DFT results

CAM-B3LYP gives C<sub>9</sub>H<sub>8</sub>BrNTe (space group P-1) a calculated smallest direct gap of 4.434 eV.
evGW0@r2SCAN gives B<sub>2</sub>SbAs (space group Cm) (uniaxial strain ε = +3% along [100]) a calculated smallest direct gap of 1.130 eV.
HSE06 predicts that bixbyite In2O3 (space group Ia-3) (+1.5% biaxial strain in the (111) plane, other dimensions held) has a calculated smallest direct gap of 2.380 eV. Experiment gives unstrained In2O3 (cubic bixbyite, Ia-3) an optical gap of 3.75 eV.
HSE06@PBE predicts that Ba2CdN2 (space group I4/mmm) has a calculated smallest direct gap of 1.214 eV.
MGGAC predicts that O1-NiO2 (space group P-3m1) (+1.6% uniaxial strain along [1-100], other dimensions held) has a calculated smallest direct gap of 1.801 eV.
r2SCAN predicts that NaInHfF<sub>6</sub> (space group P312) (biaxial ε<sub>∥</sub> = +3%, (10-10) plane) has a calculated smallest direct gap of 4.729 eV.
HSE06 gives ScZrNO<sub>2</sub> (space group I2<sub>1</sub>2<sub>1</sub>2<sub>1</sub>) (8 GPa) a calculated smallest direct gap of 3.884 eV.
LDA gives ordered KPbAs<sub>0.5</sub>Sb<sub>0.25</sub>P<sub>0.25</sub> (space group Cm) a calculated smallest direct gap of 0.644 eV.
PBEsol predicts that silver tetraiodozincate (space group Aem2) has a calculated smallest direct gap of 1.337 eV.
GLLB-SC gives NaSrHgBi (space group F-43m) a calculated smallest direct gap of 1.081 eV.
HSEsol predicts that NiAs-type magnesium telluride (space group P6<sub>3</sub>/mmc) has a calculated smallest direct gap of 2.649 eV. As measured, MgTe (zincblende, F-43m) has a band gap of 3.4 eV (direct, low temperature).
r2SCANh gives barium dititanate (space group C2/m) (sheared by +3.38% between the [100] and [010] axes) a calculated smallest direct gap of 3.843 eV.
HLE16 predicts that Mg<sub>3</sub>Pb<sub>3</sub>Se<sub>5</sub>Te (space group P3m1) (fixed Mg<sub>3</sub>Cd<sub>3</sub>Se<sub>5</sub>Te cell) has a calculated smallest direct gap of 2.033 eV.
PBE0 predicts that ordered Ga<sub>0.875</sub>Al<sub>0.125</sub>Se<sub>0.625</sub>S<sub>0.375</sub> (space group P3m1) has a calculated smallest direct gap of 2.910 eV.
BEEF-vdW gives GST124 (space group R3m) a calculated smallest direct gap of 0.344 eV.
B3LYP predicts that CuAlF<sub>4</sub> (space group P-43m) (2 GPa) has a calculated smallest direct gap of 2.665 eV.
AM05 gives Ca4HfPtO8 (space group P2/m) a calculated smallest direct gap of 1.427 eV.
evGW0@r2SCAN predicts that sulfur (space group Pnnm) has a calculated smallest direct gap of 4.027 eV.
Hartree-Fock predicts that Zn2GeSnAs4 (space group I-42m) (remark: doubtful) has a calculated smallest direct gap of 5.848 eV.
HSE06 predicts that AgH<sub>2</sub>OCl (space group Pmma) ((001) plane strained biaxially by +2%, remaining dimensions unchanged) has a calculated smallest direct gap of 2.908 eV and a median optical transition energy of 10.27 eV.
B3PW91 gives BiAs<sub>7</sub>S<sub>12</sub> (space group Pm) a calculated smallest direct gap of 2.111 eV.
r2SCAN+rVV10 predicts that C<sub>2</sub>Cl<sub>4</sub>N<sub>3</sub>P (space group Cmcm) (uniaxial strain ε = -3% along [001]) has a calculated smallest direct gap of 3.958 eV.
HSE06 gives ScInN2 (space group P3m1) (-2.4% uniaxial strain along [0001]) a calculated smallest direct gap of 1.798 eV.
MS2 gives CaTiPb2O6 (space group F-43m) (on the lattice of SrTiPb2O6) a calculated smallest direct gap of 2.325 eV.
HSE06 gives K<sub>3</sub>In<sub>2</sub>Br<sub>5</sub> (space group I4/mmm) (biaxial ε<sub>∥</sub> = -3.6%, (100) plane) a calculated smallest direct gap of 2.123 eV.
HSE03 predicts that GaAlBP<sub>3</sub> (space group Cm) has a calculated smallest direct gap of 1.711 eV and a hole conductivity effective mass (directional harmonic mean) of 0.292 m₀.
HSE06 predicts that ordered MgAs<sub>0.5</sub>Sb<sub>1.5</sub> (space group Cmc2<sub>1</sub>) has a calculated smallest direct gap of 0.722 eV.
evGW0@r2SCAN predicts that CdIn<sub>2</sub>SiO<sub>6</sub> (space group R3) has a calculated smallest direct gap of 2.946 eV.
r2SCAN+D3(BJ) gives selenium (space group C222<sub>1</sub>) (remark: doubtful: it relaxed to a cell whose proportions differ from the given one's by over 8%) a calculated smallest direct gap of 1.728 eV. In experiments on Se (P3221), the smallest direct gap is 1.95 eV (at an unstated temperature).
HSE06 gives ordered AuIn<sub>0.25</sub>Ga<sub>0.25</sub>Al<sub>0.5</sub>S<sub>2</sub> (space group Amm2) a calculated smallest direct gap of 1.169 eV and a median optical transition energy of 6.590 eV.
HSE06 gives NaLa<sub>2</sub>O<sub>3</sub>H (space group Immm) a calculated smallest direct gap of 3.927 eV.
r2SCAN predicts that PbCO3 (space group Pmmn) has a calculated smallest direct gap of 4.111 eV. Measurements on PbCO3 (Pnma) find a band gap of 4.4 eV.